Sr$_2$ZrTiN$_4$ (space group P4mm) by r²SCAN → bulk modulus 122 GPa
BaSrGeSi$_3$ (space group Pnma) by r²SCAN → E$_{form}$ -0.48 eV/atom
Tm2ZrN3 (space group P-3m1) by r²SCAN → shear modulus 163 GPa, elastic modulus (E) 390 GPa
In$_3$RhS$_6$ (space group Fdd2) by rev-vdW-DF2 → E$_{form}$ -0.53 eV/atom
Li2ZnGeS4 (space group Pc) by an optimally tuned hybrid (PBE-based, with a spin-orbit correction) → calculated optimally tuned hybrid-functional separation between the lowest direct gap and the fundamental gap 0.12 eV
WBSe$_3$ (space group R3m) by HSE06+D3 → magnetic moment per atom 0.00 μ_B/atom
TiAl$_2$Ge (space group P4$_2$/mmc), (1 1 3) slab by r²SCAN → work function 4.07 eV
tin(II) sulfide (space group P2$_1$3) by r2SCAN+rVV10 → E$_b$ (hydrogenic donor) 26.3 meV, effective donor Bohr radius a$_D$ 15.8 Å, ε$_{static}$ (point-charge screening) 17.2
W$_{31}$N$_{48}$ (space group P$\bar{3}$1m) by r²SCAN (remark: the magnetic order is undecided) → magnetic moment per atom 0.01 μ_B/atom
CaHf2ZrN4 (space group R-3m) by the RPA on formation and cohesion (on r2SCAN's orbitals) (remark: from hcp Zr) → RPA formation energy -1.76 eV/atom
Li$_2$ZnGaAlS$_5$ (space group C222) by HSE06 → calculated direct gap E$_g$^dir 4.06 eV
SrLa$_2$Co$_2$O$_6$ (space group C2/m) by r2SCAN+U → mass per unit volume 6.30 g cm⁻³, energy above the convex hull of competing phases 29 meV per atom
Ta2O5 (space group C2/m) by HSE06 → calculated direct gap E$_g$^dir 4.98 eV, mass per unit volume 5.79 g cm⁻³, energy above the convex hull of competing phases 107 meV per atom; vs measured: Ta2O5 (Amm2): band gap = 4.0 eV (powder, diffuse reflectance); Ta2O5 (phase not stated): density = 8.24 g/cm³
Na$_2$CdSnSe$_4$ (space group I$\bar{4}$) by r2SCAN+rVV10 → bulk modulus 23 GPa
FeVO$_3$ (space group P$\bar{1}$) by r2SCAN+U → mass per unit volume 4.95 g cm⁻³
Sr$_{10}$As$_2$Se$_7$ (space group Pnnm), (0 1 0) slab by r²SCAN (remark: may be polar) → surface energy 0.71 J m⁻²
CaTiN$_2$ (space group Pmmn), (0 0 1) slab by r²SCAN (remark: on (001), nearest to Ca and N) → kinetic barrier to dissociative adsorption of H$_2$ gas with the r2SCAN meta-GGA 0.09 eV, r2SCAN E$_{act}$ for H$_2$_ads dissociation 0.17 eV, H$_2$ dissociation TS energy (r2SCAN) 0.09 eV
Hg$_3$In$_2$Te$_2$O$_{12}$ (space group Pn$\bar{3}$), (1 0 0) slab by r2SCAN+rVV10 → surface energy 1.61 J m⁻²
Li3Cu(C6H4O3N)4·4H2O (space group P1) by r2SCAN+D4 → mass per unit volume 1.69 g cm⁻³, energy above the convex hull of competing phases 279 meV per atom
LuWN$_3$ (space group C2/c) by r²SCAN → static dielectric constant 14.7
titanium(IV) sulfide (space group R$\bar{3}$m) by HSE06+D3 → E$_{form}$ -1.43 eV/atom; vs measured: TiS2 (P-3m1): formation enthalpy = -407 kJ/mol (powder, thermochemical tables of Kubaschewski et al.)
CsLa$_2$Te$_3$ (space group P6$_3$/mmc) by r2SCAN+rVV10 → bulk modulus 35 GPa
Na$_2$Sr$_4$(O$_2$)$_5$ (space group P$\bar{1}$), (0 0 1) slab by r²SCAN → ionization energy 3.06 eV
LuNi (space group Pnma), (210) surface, no spin by r²SCAN → work function 3.59 eV
YbPtCu$_4$ (space group F$\bar{4}$3m), (1 0 0) slab by r²SCAN → work function 4.60 eV
PtIr$_2$O$_6$ (space group P4$_2$/mnm) by r²SCAN → shear modulus 85 GPa, elastic modulus (E) 232 GPa
rock-salt magnesium sulphide by HSE06 → magnetic moment per atom 0.00 μ_B/atom
Rb2Mo3Tc3Sb3Se3 (space group P-6) by r2SCAN+rVV10 → shear modulus 18 GPa, elastic modulus (E) 45 GPa
GaAl12 (space group R-3m), (0001) surface by r²SCAN → r2SCAN-calculated fluorine adsorption energy ΔE_F -1.34 eV
ZnSc$_2$Se$_4$ (space group Pnma) by r2SCANh → atomic volume 23.7 Å³/atom
Ba$_2$Ge$_3$Si (space group P$\bar{3}$m1) by r2SCAN+rVV10 → magnetic moment per atom 0.00 μ_B/atom
TaWGe (space group P$\bar{6}$2m) by r²SCAN → magnetic moment per atom 0.00 μ_B/atom